First-principles data

At the PBEsol level, Hg4SeS3 (P-43m) shows a volume per atom of 26.4 Å^3/atom.

According to r2SCAN-L, Mg2PbSe3 (C2/m) has a volume per atom of 23.3 Å^3/atom.

According to SevenNet-0 (machine-learned potential), BaScGeF (P4/nmm) has a volume per atom of 25.2 Å^3/atom.

According to optB88-vdW, HfTiSn (I4mm) has a volume per atom of 20.6 Å^3/atom.

According to BEEF-vdW, Ni2PdSn (P63/mmc) has a volume per atom of 15.2 Å^3/atom.

According to optB88-vdW, ordered Hf0.5Ti0.5SeTe (P3m1) (+1% biaxial strain in the (0001) plane) has a volume per atom of 27.6 Å^3/atom.

At the PET-MAD-S 1.6 (machine-learned potential) level, ordered In0.75Ga0.25Te0.25S0.75 (Pm) (+1% biaxial strain in the (001) plane) shows a volume per atom of 26.4 Å^3/atom.

According to r2SCAN, BaSrBiI (R3m) has a volume per atom of 44.4 Å^3/atom.

According to PBEsol, Ta3W2Mo (P4/mmm) has a volume per atom of 16.4 Å^3/atom.

According to vdW-DF, Ca2La4Sn2CN (I4/mmm) has a volume per atom of 27.8 Å^3/atom.

At the r2SCAN level, Ti2NbAl3 (Cmmm) shows a volume per atom of 16.2 Å^3/atom.

According to EAM (force field), NiPt3Cu8 (P-3m1) has a volume per atom of 12.0 Å^3/atom.

At the PBEsol level, Y3In (P4/mmm) shows a volume per atom of 28.6 Å^3/atom.

At the SCAN level, NaLiAg2HfS4 (P-42m) (+2% biaxial strain in the (001) plane) shows a volume per atom of 24.9 Å^3/atom.

According to GFN1-xTB (tight binding), h-BN (P63/mmc) (+1.5% uniaxial strain along [1-100]) has a volume per atom of 9.4 Å^3/atom. Experiment gives unstrained BN (P63/mmc) a volume of 9.04 Å³/atom (diffraction).

According to r2SCAN+D3(BJ), SbOBr (P4/nmm) has a volume per atom of 19.7 Å^3/atom.